Crystal	Symmetry	System	Method	Volume [Å³/atom]	experiment
rhombohedral ordered In0.5Ga0.5S0.75Se0.25	R3m	-	r2SCAN+D3(BJ)+SOC	24.7	-
tetragonal SrSiP2	I-42d	-	r²SCAN	23.0	-
ZrS2	R-3m	-	HSE06+D3(BJ)	21.9	-
monoclinic GaLaSi	C2/m	-	GGA-PBEsol	21.4	-
monoclinic ScPS2	Cm	-	HSE06	24.1	-
monoclinic ordered InAs0.25P0.25Sb0.5	Cm	-	GGA-PBEsol	30.5	-
B2 PtAl	Pm-3m	-	HSE03	14.4	-
orthorhombic ZrGeO4 (zirconium orthogermanate)	Cmmm	-	AM05	11.1	ZrGeO4 (I41/a): volume = 10.41 Å³/atom (diffraction)
chalcopyrite magnesium germanium diphosphide	-	uniaxial strain ∥ [001]: +1.6%	r2SCAN+D3(BJ)	21.8	-
orthorhombic CdSn3O4	Amm2	-	vdW-DF3-opt2	17.4	-
ZnSe (zinc monoselenide)	-	-	PET-MAD-S 1.6 (machine-learned potential)	22.7	volume = 22.55 Å³/atom (diffraction)
tetragonal Ir2Nb2Ca	I4/mmm	-	optB88-vdW	20.9	-
hexagonal AuB3	P-6m2	-	r2SCAN+SOC	9.4	-
monoclinic SnSrSe2	Cm	-	PET-OMAD-S (machine-learned potential)	28.4	-
rhombohedral ordered Hg0.25Zn0.75S0.25Te0.75	R3m	-	N12	27.5	-
trigonal PNO	P3_2	-	PET-OMat-S+D3(BJ) (machine-learned potential)	11.2	-